Computed values

HfZr4TiN6 (hafnium zirconium titanium nitride) (space group P4mm) by PBEsol+DMFT -> computed band gap 0.0 eV
ordered Ga0.625In0.375As (space group P3m1) by DFT-HSE06 -> computed band gap 0.6 eV
ordered Ta0.5Nb0.5P2 (space group P1) by HISS -> computed band gap 0.0 eV
BeCd2ZnS4 (beryllium cadmium zinc sulfide) (space group R3m) by LMBJ -> computed band gap 2.9 eV
In3Al2P2As3 (space group R3m) by DFT-r2SCAN -> computed band gap 1.1 eV
ordered In0.5Al0.5Sb (space group P-4m2) by GLLB-SC -> computed band gap 1.1 eV
InGa3Te3S (space group P3m1), under 2 GPa by HSE06+D3 -> computed band gap 1.0 eV
Ba2CuAuO4 (barium copper gold oxide) (space group C2/m) by DFT-HSE06 -> computed band gap 2.6 eV
Ca4AsSbO (space group I4mm), (100) biaxial strain, ε = +0.8% by HSE12s -> computed band gap 1.8 eV
chalcopyrite zinc germanium arsenide, -3% [100] uniaxial strain by DFT-PBEsol (remark: doubtful: the gap is so narrow that the bands may be crossed or inverted) -> computed band gap 0.1 eV; vs expt.: unstrained ZnGeAs2 (I-42d): band gap 1.15 eV
HfGeTe (space group P4/nmm) by optB88-vdW -> computed band gap 0.0 eV
Ti-Mo-Zn compound TiMoZn4 (space group F-43m) by HSE12 -> computed band gap 0.0 eV
Mg2RuZn (space group Imm2) by PBEsol+SOC -> computed band gap 0.0 eV
SrAuSb (strontium gold antimonide) (space group P-6m2), -1.6% [11-20] uniaxial strain by DFT-HSE06 -> computed band gap 0.0 eV
NaCdCl3 (sodium cadmium chloride) (space group Pm-3m) by GW (G₀W₀@LDA) -> computed band gap 3.9 eV
Zn4TaPN6 (space group Cm) by TASK -> computed band gap 3.3 eV
NaInSe2 (sodium indium selenide) (space group P-3m1), (0001) biaxial strain, ε = -3% by DFT-r2SCAN -> computed band gap 1.6 eV
orthorhombic lanthanum tantalate, biaxially strained by -3.6% in the (010) plane, cell otherwise fixed by RS-DDH+SOC -> computed band gap 5.4 eV
In4Al2PAs5 (space group P3m1) by TASK -> computed band gap 1.4 eV
In4O4I3Br (space group Cm) by rVV10 -> computed band gap 0.5 eV
Cu-Ag compound Cu7Ag (space group Fm-3m) by rev-vdW-DF2 -> computed band gap 0.0 eV
LaRh2Si2P (space group I4/mmm) by DFT (LDA) -> computed band gap 0.0 eV
Zr-Cd compound ZrCd2 (space group Fddd) by SCAN -> computed band gap 0.0 eV
Nb4VCrC2N4 (space group Cm), (100) biaxial strain, ε = +3% by DFT-r2SCAN -> computed band gap 0.0 eV